Computed values

## cubic magnesium germanide, at 2 GPa
PBE results
average volume per atom: 22.1 Å³/atom

## Ga5YN6 (No. 12)
PBE results
average volume per atom: 10.8 Å³/atom

## L12 GaFe3 (No. 221), -1.5% uniaxial strain along [001]
PBEsol results
average volume per atom: 11.7 Å³/atom
lab value: unstrained GaFe3 (Pm-3m): volume = 12.67 Å³/atom (diffraction)

## Sr2HfTiO6 (P4/mmm), at 3 GPa
PBEsol results
average volume per atom: 12.6 Å³/atom

## Sn2NiPd (No. 26), -1.5% uniaxial strain along [010]
PET-OMat-S (machine-learned potential) results
average volume per atom: 18.4 Å³/atom

## GeSiCSn (Cm)
PET-MAD-S 1.6 (machine-learned potential) results
average volume per atom: 18.3 Å³/atom

## Ge3Sn (No. 156)
MACE-MPA-0 (machine-learned potential) results
average volume per atom: 26.2 Å³/atom

## praseodymium oxybromide (No. 129)
PBEsol results
average volume per atom: 20.6 Å³/atom
lab value: volume = 20.59 Å³/atom (293 K, diffraction)

## scheelite-type CaMoO4 (I41/a), -1% biaxial strain in the (001) plane
r²SCAN results
average volume per atom: 12.8 Å³/atom
lab value: unstrained CaMoO4 (I41/a): volume = 12.99 Å³/atom (298 K, diffraction)

## ZnGaAlO4 (No. 160), -1.5% uniaxial strain along [11-20]
PET-OMat-S (machine-learned potential) results
average volume per atom: 10.7 Å³/atom

## Pd3Co2Si10 (No. 139), +0.8% biaxial strain in the (001) plane
MACE-MPA-0 (machine-learned potential) results
average volume per atom: 15.0 Å³/atom

## Mg2CdO3 (No. 8)
CHGNet 0.3.0 (machine-learned potential) results
average volume per atom: 13.9 Å³/atom

## Cr2PAs (No. 31), +2% uniaxial strain along [010]
MACE-MPA-0 (machine-learned potential) results
average volume per atom: 13.5 Å³/atom

## PbTh (No. 221)
PBEsol results
average volume per atom: 29.2 Å³/atom
lab value: PbTh (I41/amd): volume = 29.15 Å³/atom (diffraction)

## Zn5CdS5Se (No. 156)
Stillinger-Weber (force field) results
average volume per atom: 21.1 Å³/atom

## ScSn3N4 (Pm-3m)
MACE-MPA-0 (machine-learned potential) results
average volume per atom: 14.0 Å³/atom

## V2NbTaO10 (No. 6), +1% uniaxial strain along [010]
MACE-MPA-0 (machine-learned potential) results
average volume per atom: 13.6 Å³/atom

## RbCsI8 (No. 7), -1% biaxial strain in the (001) plane
PET-MAD-S 1.6 (machine-learned potential) results
average volume per atom: 46.7 Å³/atom

## cubic strontium titanate (No. 221), +2% biaxial strain in the (111) plane
PET-MAD-S 1.6 (machine-learned potential) results
average volume per atom: 12.3 Å³/atom
lab value: unstrained SrTiO3 (Pm-3m): volume = 11.91 Å³/atom (diffraction)

## Pd2Co3Fe5 (No. 123)
PET-OMat-S (machine-learned potential) results
average volume per atom: 12.4 Å³/atom

## In3Ag3Mg2 (No. 187)
BLYP results
average volume per atom: 22.9 Å³/atom

## cubic perovskite yttrium orthoaluminate (No. 221), at 2.5 GPa
PBE results
average volume per atom: 10.1 Å³/atom
lab value: YAlO3 (P63/mmc) at ambient pressure: volume = 12.34 Å³/atom (diffraction)

## MgLiRbF4 (No. 123), at 2 GPa
SevenNet-l3i5+D3(BJ) (machine-learned potential) results
average volume per atom: 14.5 Å³/atom

## strontium orthoplumbate (No. 55)
PBEsol results
average volume per atom: 15.5 Å³/atom
lab value: volume = 15.47 Å³/atom (diffraction)

## CuNiIr (No. 42)
PET-OMat-S (machine-learned potential) results
average volume per atom: 12.9 Å³/atom

## Pb15Ru8Nd4Gd (No. 6)
PBE+U results
average volume per atom: 23.9 Å³/atom

## rutile-type zirconia
PBEsol results
average volume per atom: 12.7 Å³/atom
lab value: ZrO2 (P21/c): volume = 11.88 Å³/atom (diffraction)

## NbWSe4 (P-6m2)
GFN1-xTB (tight binding) results
average volume per atom: 18.3 Å³/atom

## Au2Ga2SeTe3 (Pmm2), at 4.5 GPa
PBEsol results
average volume per atom: 21.6 Å³/atom

## Cu5Ni (No. 12), -1% biaxial strain in the (001) plane
PET-OMAD-S (machine-learned potential) results
average volume per atom: 11.0 Å³/atom

## W2SeTe3 (No. 44), Imm2 order with 29% unlike pairs
LDA results
average volume per atom: 23.2 Å³/atom

## Mn5Si3-type pentatitanium trisilicide
MACE-MPA-0 (machine-learned potential) results
average volume per atom: 15.5 Å³/atom
lab value: volume = 15.57 Å³/atom (diffraction)